SevenNet-0 (machine-learned potential) run on Sr2RuNbO6 (space group P4/mmm) finished: c44 = 51.47 GPa
DFT-PBE run on B2 CdAg, lattice parameters set to MgAg values finished: c44 = 57.63 GPa, ν (Hill average) = 0.399
PET-OMat-S (machine-learned potential) run on Ga3NPAs (space group P3m1, #156) finished: c44 = 40.72 GPa
DFT-PBEsol run on SnSi7 (space group P-4m2), on the lattice of GeSi7 finished: c44 = 62.94 GPa, ν (Hill average) = 0.295, polycrystalline longitudinal sound velocity = 7.378 km/s, polycrystalline transverse sound velocity = 3.977 km/s, Debye temperature from elastic wave velocities = 483.4 K
PET-OMAD-S (machine-learned potential) run on alpha-titanium finished: c44 = 41.94 GPa, ν (Hill average) = 0.309, polycrystalline longitudinal sound velocity = 6.020 km/s, polycrystalline transverse sound velocity = 3.167 km/s, Debye temperature from elastic wave velocities = 412.5 K; vs measured: C44 = 46.7 GPa (hcp), Poisson's ratio = 0.34 (hcp), longitudinal speed of sound = 6130 m/s (293 K), transverse speed of sound = 3.125 km/s (polycrystal, 295 K), Debye temperature = 420 K (α, calorimetric)
MACE-MPA-0 (machine-learned potential) run on TaMn2B6 (space group P6/mmm, #191) finished: c44 = 171.3 GPa
PET-OMat-S (machine-learned potential) run on Ta6BSi2 (space group P-62m, #189) finished: c44 = 136.3 GPa, ν (Hill average) = 0.261, polycrystalline longitudinal sound velocity = 5.193 km/s, polycrystalline transverse sound velocity = 2.953 km/s, Debye temperature from elastic wave velocities = 391.8 K
PET-MAD-S 1.6 (machine-learned potential) run on Zr2Nb3N5 (space group R-3m, #166) finished: c44 = 160.3 GPa, ν (Hill average) = 0.321, polycrystalline longitudinal sound velocity = 6.791 km/s, polycrystalline transverse sound velocity = 3.491 km/s, Debye temperature from elastic wave velocities = 518.1 K